PET-OMat-S (machine-learned potential) predicts that BaZnBiH in P3m1 (remark: without LO-TO splitting) has a highest phonon wavenumber at q = 0 (without LO–TO splitting) of 1177 1/cm.
PET-MAD-S 1.6 (machine-learned potential) gives Pd₂As in Cmc2₁ (-3.6% biaxial strain parallel to (001)) an atomic volume of 15 A^3/atom. In experiments on unstrained Pd2As (Cmc21), the volume is 14.98 Å³/atom (diffraction).